Simulation summary

We ran r2SCAN+rVV10 on BaCaAg3 in Cmcm and found that its calculated E_gap is 0.00 eV.
When TlAgS in Pnma, No. 62 is calculated with DD-r2SCANH with spin-orbit coupling, the calculated E_gap is 1.33 eV.
We ran r2SCAN+rVV10 on Th5Sn3 in P63/mcm, No. 193 and found that its calculated E_gap is 0.00 eV.
When Nd3Se2I5 in Pnma, No. 62 is calculated with HSE06 hybrid DFT (remark: 4f levels left out), the calculated E_gap is 2.80 eV.
When Gd5Y3O12 in C2/c, No. 15 is calculated with HSE06 hybrid DFT, the calculated E_gap is 5.32 eV.
When Cu2SiSe3 in Cc, No. 9 is calculated with DD-r2SCANH with spin-orbit coupling, the calculated E_gap is 1.28 eV.
We ran HSE06 hybrid DFT on Si53B in F-43m and found that its calculated E_gap is 0.00 eV.
We ran HSE06 hybrid DFT on BiCu8Ga7O16 in P1, No. 1 and found that its calculated E_gap is 2.00 eV.
When Na2Se2O7 in P-1 (start: r²SCAN) is calculated with GW (G0W0 from r2SCAN), the calculated E_gap is 6.80 eV.
In experiments on CsCu5S3 (Pmma), the band gap is 1.41 eV (UV-vis diffuse reflectance). When o-CsCu5S3 is calculated with HSE06 hybrid DFT, the calculated E_gap is 1.24 eV.
When ZrNCl (R-3m) is measured, the band gap is 3.0 eV. We ran HSE06 hybrid DFT on β-zirconium nitride chloride and found that its calculated E_gap is 2.74 eV.
We ran HSE06 hybrid DFT on scheelite-type BaWO4 in I41/a and found that its calculated E_gap is 6.42 eV.
When Al2S3 (P61) is measured, the band gap is 4.1 eV. We ran HSE06 hybrid DFT on Al2S3 in R-3c and found that its calculated E_gap is 3.37 eV.
We ran r2SCAN+rVV10 on Pt2Se3 in R-3m, No. 166 and found that its calculated E_gap is 0.00 eV.
We ran r2SCAN meta-GGA on Ti5O8 in P1, No. 1 and found that its calculated E_gap is 0.00 eV.
When Hg2Mo2O7 in P-1 is calculated with HSE06 hybrid DFT, the calculated E_gap is 3.39 eV.
As measured, BaCu2S2 (Pnma) has a band gap of 2.3 eV (α). We ran HSE06 hybrid DFT on BaCu2S2 in Pnma, No. 62 and found that its calculated E_gap is 2.07 eV.
When Th4PdAg in I422, No. 97 is calculated with r2SCAN+rVV10, the calculated E_gap is 0.00 eV.
We ran HSE06 hybrid DFT on Ca7CoNb8F48 in P-1 and found that its calculated E_gap is 2.26 eV.
We ran DD-r2SCANH with spin-orbit coupling on skutterudite Sn3Ir2Se3 in R-3 and found that its calculated E_gap is 1.10 eV.
We ran HSE06 hybrid DFT on AuP in Imma, No. 74 and found that its calculated E_gap is 0.99 eV.
When Ba16Sn7CS32 in P1, No. 1 is calculated with an optimally tuned hybrid with r2SCAN's spin-orbit coupling, the calculated E_gap is 3.62 eV.
We ran HSE06 hybrid DFT on CrIn31P32 in Cmm2, No. 35 and found that its calculated E_gap is 0.75 eV.
When Ti3Nb2C4 in C2/m, No. 12 is calculated with r2SCAN meta-GGA, the calculated E_gap is 0.00 eV.